Q: What does RPBE give for TaWMo2P4 (space group Pmm2) (-0.8% biaxial strain in the (001) plane)?
A: The volume is 15.0 A^3/atom.

When Sn (I41/amd) is measured, the volume is 27.06 Å³/atom (298 K, diffraction).
Task: estimate the MACE-MPA-0 (machine-learned potential) result for β-tin (space group No. 141).
Answer: volume 28.4 A^3/atom

Q: What does rigid-ion Morse (force field) give for SnSiO4 (space group No. 187)?
A: The volume is 22.5 A^3/atom.

As measured, VMoO5 (P4/n) has a volume of 13.30 Å³/atom (diffraction).
Task: estimate the r2SCAN meta-GGA result for vanadyl molybdate (space group No. 107).
Answer: volume 16.4 A^3/atom

Experiment gives MoS2 (R3m) a volume of 17.61 Å³/atom (diffraction).
Task: estimate the vdW-DF-C09 result for 3R-MoS2 (space group R3m).
Answer: volume 17.3 A^3/atom

Task: estimate the GGA-PBE result for Si5GeN8 (space group No. 6) (+3% biaxial strain in the (001) plane).
Answer: volume 11.4 A^3/atom

Task: estimate the rigid-ion Morse (force field) result for Ba2SrTi3O9 (space group P4/mmm) (-1% uniaxial strain along [001]).
Answer: volume 12.5 A^3/atom

Task: estimate the GGA-PBEsol result for Zr3Mo3Si2 (space group No. 155) (-2% biaxial strain in the (0001) plane).
Answer: volume 16.3 A^3/atom

Task: estimate the BLYP+D3(BJ) result for 2H-tin disulfide (space group No. 164) (+0.8% biaxial strain in the (0001) plane) (remark: doubtful: it relaxed to a cell whose proportions differ from the given one's by over 8%).
Answer: volume 22.6 A^3/atom

Q: What does GGA-PBEsol give for Li2Ag3 (space group No. 139) (+1.6% biaxial strain in the (001) plane)?
A: The volume is 15.6 A^3/atom.

Q: What does PET-OMAD-S (machine-learned potential) give for stannite copper cadmium germanium selenide (-1.5% biaxial strain in the (110) plane)?
A: The volume is 22.2 A^3/atom.

Q: What does MACE-MPA-0 (machine-learned potential) give for Ni4TiSi3 (space group No. 146)?
A: The volume is 11.8 A^3/atom.

Task: estimate the GGA-PBE result for ErMn9Cd2 (space group No. 127).
Answer: volume 14.9 A^3/atom

Task: estimate the PBE+D3(BJ) result for zinc-blende beryllium selenide.
Answer: volume 16.7 A^3/atom

Q: What does PET-OMAD-S (machine-learned potential) give for Ta2SbAsO10 (space group No. 6) (at 10 GPa)?
A: The volume is 12.6 A^3/atom.

When Zn (P63/mmc) is measured, the volume is 15.21 Å³/atom (diffraction).
Q: What does GGA-PBE give for hexagonal close-packed zinc?
A: The volume is 14.9 A^3/atom.

Q: What does MACE-MPA-0 (machine-learned potential) give for NiZrF6 (space group No. 225)?
A: The volume is 16.6 A^3/atom.

Experiment gives InGaO3 (P63/mmc) a volume of 11.42 Å³/atom (diffraction).
Q: What does PBE+D3 give for hexagonal InGaO3?
A: The volume is 12.0 A^3/atom.

Task: estimate the r2SCAN meta-GGA result for AuCu2Sn3 (space group No. 8) (-1.5% biaxial strain in the (001) plane).
Answer: volume 19.8 A^3/atom

Task: estimate the GGA-PBE result for Ba2Sn (space group No. 62) (+1.5% uniaxial strain along [001]).
Answer: volume 45.1 A^3/atom

Task: estimate the GGA-PBE result for TmNdMn5Sn (space group No. 63).
Answer: volume 18.7 A^3/atom

Task: estimate the PBE+D3(BJ) result for InB3N4 (space group No. 187).
Answer: volume 11.9 A^3/atom

Experiment gives Y2O3 (Ia-3) a volume of 14.90 Å³/atom (295 K, diffraction).
Q: What does GGA-PBE give for yttrium oxide (space group No. 11)?
A: The volume is 13.9 A^3/atom.

In experiments on Ti (P63/mmc) at ambient pressure, the volume is 17.66 Å³/atom (diffraction).
Task: estimate the PET-MAD-S 1.6 (machine-learned potential) result for Ti (space group Fm-3m) (at 2 GPa).
Answer: volume 17.3 A^3/atom

Q: What does MACE-MPA-0 (machine-learned potential) give for TaSiC2 (space group No. 156)?
A: The volume is 12.3 A^3/atom.

Task: estimate the GGA-PBE result for Ni3Al (space group Fm-3m).
Answer: volume 11.4 A^3/atom

Q: What does GGA-PBE give for InGa4AlN6 (space group No. 8)?
A: The volume is 12.2 A^3/atom.

Experimentally, GaN (P63mc) has a volume of 11.52 Å³/atom (diffraction).
Q: What does rVV10 give for GaN (space group P-6m2)?
A: The volume is 14.2 A^3/atom.

Q: What does GGA-PBEsol give for SnGeTe2 (space group No. 160)?
A: The volume is 28.6 A^3/atom.

Q: What does rev-vdW-DF2 give for AlB2N3 (space group No. 193)?
A: The volume is 11.0 A^3/atom.

Task: estimate the PET-OMat-S (machine-learned potential) result for BaSrZrNbO6 (space group F-43m) (+0.8% biaxial strain in the (110) plane).
Answer: volume 14.6 A^3/atom

Q: What does GGA-PBEsol give for Ni2SeTe (space group No. 187) (remark: doubtful)?
A: The volume is 16.3 A^3/atom.